Crystal; Space group; Case; Method; Remark; Result; experiment
tetragonal Al2 Rh1 Ti1; No. 139; pressurized to 4.5 GPa; DFT (PBEsol); -; "density of states within about 0.2 eV of the Fermi energy 0.894 states/eV per atom; mean Fermi velocity ⟨vF⟩ 2.197 10⁵ m/s; spin polarization near EF 79.53 %; largest on-site spin moment 0.910 μB"; -
monoclinic Cd1 Na2 Te4 Th1; No. 10; -; r2SCAN meta-GGA; -; "lowest ω_opt(Γ) (< 0 if imaginary) 27.42 cm-1; average electronic part of the relative permittivity 7.216; directionally averaged long-wavelength refractive index 2.686"; -
orthorhombic Bi1 Ca2 Sb2; No. 71; biaxially strained by +1.2% in the (100) plane; DFT (PBEsol); -; lowest ω_opt(Γ) (< 0 if imaginary) 48.62 cm-1; -
LiTl2AlCl6; Fm-3m; -; SevenNet-0 (machine-learned potential); without LO-TO splitting; highest phonon wavenumber at q = 0 (without LO–TO splitting) 320 cm-1; -
monoclinic ordered IrAsTe0.5Se0.5; No. 4; -; DFT (PBEsol); -; me* 0.67 m0; -
tetragonal C2 Cu1 Na1; No. 123; -; HSE06 hybrid DFT; -; lowest ω_opt(Γ) (< 0 if imaginary) 100.4 cm-1; -
rock-salt CaO; Fm-3m; -; rigid-ion Morse (force field); -; volume per atom 13.6 Å³ per atom; volume 13.97 Å³/atom (293 K, diffraction)
Sr2HfPtO6; C2/m; -; MS0; -; heat of formation -2.66 eV per atom; -
full-Heusler Co2FeSi; -; biaxially strained by +2.25% in the (001) plane; PET-OMat-S (machine-learned potential); without LO-TO splitting; highest phonon wavenumber at q = 0 (without LO–TO splitting) 300 cm-1; -
cubic ordered MgTe0.25Se0.75; No. 221; -; AM05; -; volume per atom 21.8 Å³ per atom; -
orthorhombic Ca1 Mg1 O2; No. 59; -; DFT (PBEsol); without LO-TO splitting; highest phonon wavenumber at q = 0 (without LO–TO splitting) 530 cm-1; -
monoclinic ordered SnSe0.2Te0.8; No. 12; -; r²SCAN+rVV10; doubtful: it includes the strain energy of another functional's geometry; heat of formation -0.31 eV per atom; -
monoclinic ordered BeZn2SeTe0.5S1.5; No. 8; -; DFT (PBEsol); -; heat of formation -0.70 eV per atom; -
monoclinic Nb2 Ni1; No. 12; -; r2SCAN meta-GGA; -; "theoretical density 8.796 g/cm3; mean nearest-neighbor separation 2.610 Å; average nearest-neighbor distance around Ni (CN = 8) 2.679 Å"; -
scheelite-type ScVO4; I41/a; -0.75% biaxial strain in the (001) plane; r²SCAN+D3(BJ); -; "energy difference ΔE with respect to the unstrained lattice 1.362 meV/atom; mean in-plane stress σ∥ (positive = tensile) -2.847 GPa"; -
cubic As1 Bi3 Ga4; No. 215; -; r²SCAN+D3(BJ); doubtful: it includes the strain energy of another functional's geometry; heat of formation -0.06 eV per atom; -